rhombohedral CuSbS2 in R3m
functional: LDA
V/N: 20.9 Å³ per atom
expt.: CuSbS2 (Pnma): volume = 20.70 Å³/atom (diffraction)

3R-MoSe2 in R3m, +1.5% biaxial strain in the (0001) plane
functional: rev-vdW-DF2
V/N: 21.5 Å³ per atom

hexagonal MoP in P-6m2, -0.8% uniaxial strain along [0001]
functional: PBE
V/N: 14.5 Å³ per atom
expt.: unstrained MoP (P-6m2): volume = 14.35 Å³/atom (diffraction)

tetragonal Ca2TiCrO6 in P4/mmm
functional: PET-OMat-S (machine-learned potential)
V/N: 11.4 Å³ per atom

cubic HfSiO4 in F-43m
functional: CHGNet 0.3.0 (machine-learned potential)
V/N: 23.3 Å³ per atom
expt.: HfSiO4 (I41/amd): volume = 10.73 Å³/atom (diffraction)

monoclinic In2Al4N3As3 in Cm
functional: WC
V/N: 17.7 Å³ per atom

trigonal Mg3ZnO4 in P3m1, -1.5% biaxial strain in the (11-20) plane
functional: rigid-ion Morse (force field)
V/N: 11.8 Å³ per atom

cubic spinel CdIn2O4, +0.75% biaxial strain in the (001) plane
functional: PET-MAD-S 1.6 (machine-learned potential)
V/N: 13.9 Å³ per atom
expt.: unstrained CdIn2O4 (Fd-3m): volume = 13.75 Å³/atom (diffraction)